Simulation summary

* monoclinic ordered InSe0.75S0.25 (Pm, no. 6): DFT-PBEsol formation energy from the elements -0.5 eV per atom
* orthorhombic As3 Ga2 In1 (Imm2, no. 44), Ge(As) (next to 3 Ga and 1 In), 1 in 15: SevenNet-0 (machine-learned potential) substitution energy 0.7 eV
* (0001) trigonal Ge1 Si1 Ta1 surface (P3212, no. 153), 8.9 Å film: DFT-PBEsol average nearest-neighbor distance ⟨d_NN⟩ 2.595 Å, film thickness (nucleus to nucleus) 7.048 Å, smallest interatomic separation 2.524 Å
* trigonal Al2 Ga3 In1 N6 (P3m1, no. 156), neutral In(Ga) (site 2 of 3), 36-atom cell, from the pure elements: DFT-PBE ΔE_f 1.4 eV
* (010) monoclinic Ge1 N4 Si2 surface (P21/m, no. 11), 7.5 Å film: HSE06@PBE computed energy gap 2.2 eV
* orthorhombic Mo1 N2 Ti2 V1 (Imm2, no. 44): DFT-r2SCAN formation energy from the elements -1.1 eV per atom
* hexagonal As1 Ni2 (P-62m, no. 189): DFT-PBEsol volume per atom 12 Å³ per atom
* (11-20) rhombohedral C1 Ge1 Pb2 surface (R3m, no. 160), 8.2 Å film: DFT-PBEsol work function φ 3.9 eV
* (110) B2 CoFe surface, 7.9 Å film: DFT-PBEsol magnetic moment 2.2 μ_B/atom
* (100) β-NaFeO2-type lithium thiogallate surface, 9.8 Å film: DFT-PBEsol electron affinity χ 3.6 eV
* chalcopyrite AgGaSe2 (I-42d): revTPSS computed maximum bandgap in the neighbourhood of the Fermi energy 0.437 eV, computed energy gap between occupied and unoccupied states 0.437 eV; vs experiment: band gap 1.79 eV
* Ag2 Ge1 Li1, (110) surface slab, about 9 Å thick, with In for the outermost Ag: DFT-PBE average nearest-neighbor distance ⟨d_NN⟩ 2.850 Å, thickness d from the bottommost to the topmost atom 8.582 Å, separation between a replacement atom and the closest atom in the rest of the thin film 2.875 Å